DFT results

beryllium (Be) [P63/mmc, hexagonal] by DFT-PBEsol => resistivity times mean free path, ρλ (along c) 25.62 10⁻¹⁶ Ω m²
Ta2VB6 [R-3m, rhombohedral] by PET-OMAD-S (machine-learned potential) => shear modulus (Hill average) 208.9 GPa, Young's modulus (Hill average) 491.3 GPa, highest zone-centre vibration of the computed cell 871.6 cm⁻¹, energy of mixing from TaB2 and VB2 in the P6/mmm structure 15.11 meV/atom, Poisson's ratio (Hill average) 0.176, longitudinal speed of sound in a polycrystal 7.215 km/s
L12 TaCo3 by DFT-PBEsol => density of states within about 0.2 eV of the Fermi level 0.956 states/eV per atom, mean Fermi velocity 2.623 10⁵ m/s, Drude plasma energy (mean over directions) 4.396 eV, resistivity times mean free path, ρλ (mean over directions) 9.493 10⁻¹⁶ Ω m²
TaWCo6 [P-6m2, hexagonal] by DFT-PBEsol => energy of formation -0.21 eV/atom
VNb3N4 [P-6m2, hexagonal], constrained to the VW3N4 lattice by DFT-r2SCAN => calculated band gap 0.00 eV
zinc silicon nitride (ZnSiN2) [P3m1, trigonal], -1% equibiaxial strain in (0001) by mBJ => hole mass (harmonic mean over directions) 0.863 m_e
aluminum antimonide (AlSb), +3% equibiaxial strain in (110) by GW (G₀W₀@PBE) => calculated smallest direct gap 1.657 eV; vs expt.: unstrained AlSb (F-43m): smallest direct gap 2.3 eV (300 K)
layered LiRhO2, -1% equibiaxial strain in (0001) by HSE06@PBE => calculated band gap 3.29 eV
β-sodium azide, R-3m starting geometry by DFT-r2SCAN => hole mass (harmonic mean over directions) 2.120 m_e
aluminum niobate (AlNbO4) [C2/c, monoclinic] by DFT (LDA) => bulk modulus 255 GPa
NiAgRu2 [I4/mmm, tetragonal] by DFT-PBEsol (remark: without LO-TO splitting) => top optical phonon 245 cm-1
boron nitride (BN) [P63/mmc, hexagonal] by DFT-HSE06 => calculated smallest direct gap 6.546 eV; vs expt.: BN (hexagonal (layered), P63/mmc): smallest direct gap 6.42 eV (film, 300 K, photocurrent excitation spectroscopy)